elpasolite Cs2NaSmCl6: calculated and measured properties

Lattice constant a. Calculations give 10.75 Å with GGA-PBEsol. Experiment gives 10.834 Å (X-ray powder diffraction) and 10.834 Å (cubic elpasolite, 300 K).